DFT results

When Fe3(BO3)F3 (space group P63/m) is calculated with r²SCAN+U (remark: without LO-TO splitting), the maximum zone-center phonon frequency (no LO-TO splitting) is 1305 cm-1. We ran r²SCAN+rVV10 on InSb2Se3 (space group P-3m1) (remark: without LO-TO splitting) and found that its maximum zone-center phonon frequency (no LO-TO splitting) is 206 cm-1. We ran r2SCAN on calcium tellurate (CaTeO4) (space group Pbcn) (remark: without LO-TO splitting) and found that its maximum zone-center phonon frequency (no LO-TO splitting) is 798 cm-1. We ran r²SCAN+rVV10 on Ag2MgSnTe4 (space group I-4) (remark: without LO-TO splitting) and found that its maximum zone-center phonon frequency (no LO-TO splitting) is 253 cm-1. We ran r²SCAN+rVV10 on Zn3Al2Te6 (space group R3) (remark: without LO-TO splitting) and found that its maximum zone-center phonon frequency (no LO-TO splitting) is 318 cm-1. We ran r2SCAN on ErAu3Al7 (space group R-3c) (remark: without LO-TO splitting) and found that its maximum zone-center phonon frequency (no LO-TO splitting) is 371 cm-1. When 6H-Ba3CoSb2O9 is calculated with r²SCAN+U (remark: without LO-TO splitting), the maximum zone-center phonon frequency (no LO-TO splitting) is 756 cm-1. When KMg(NH)(NH2) (space group Pnma) is calculated with r2SCAN (remark: without LO-TO splitting), the maximum zone-center phonon frequency (no LO-TO splitting) is 3513 cm-1. We ran r2SCAN on CaBi2PtO6 (space group R3) (remark: without LO-TO splitting) and found that its maximum zone-center phonon frequency (no LO-TO splitting) is 660 cm-1. We ran r2SCAN on SrLaAlO4 (space group I4mm) (remark: without LO-TO splitting) and found that its maximum zone-center phonon frequency (no LO-TO splitting) is 659 cm-1. We ran r2SCAN on TiV3N4 (space group Pm-3m) (remark: has imaginary modes; without LO-TO splitting) and found that its maximum zone-center phonon frequency (no LO-TO splitting) is 570 cm-1. When potassium hexafluoroplatinate (K2PtF6) (space group P-3m1) is calculated with r2SCAN (remark: without LO-TO splitting), the maximum zone-center phonon frequency (no LO-TO splitting) is 594 cm-1. We ran r²SCAN+rVV10 on NiP2S6 (space group C2) (remark: without LO-TO splitting) and found that its maximum zone-center phonon frequency (no LO-TO splitting) is 584 cm-1. When TiNi2Cu (space group Pmmn) is calculated with r2SCAN (remark: without LO-TO splitting), the maximum zone-center phonon frequency (no LO-TO splitting) is 290 cm-1. We ran r2SCAN on Zr6Ru7Al16 (space group Fm-3m) (remark: has imaginary modes; without LO-TO splitting) and found that its maximum zone-center phonon frequency (no LO-TO splitting) is 388 cm-1. When chromium phosphorus tetrasulfide (CrPS4) (space group P-1) is calculated with r²SCAN+rVV10 (remark: without LO-TO splitting), the maximum zone-center phonon frequency (no LO-TO splitting) is 637 cm-1. In experiments on CrPS4 (C2/m), the highest zone-centre phonon is 610 cm⁻¹ (single crystal, Raman scattering at room temperature).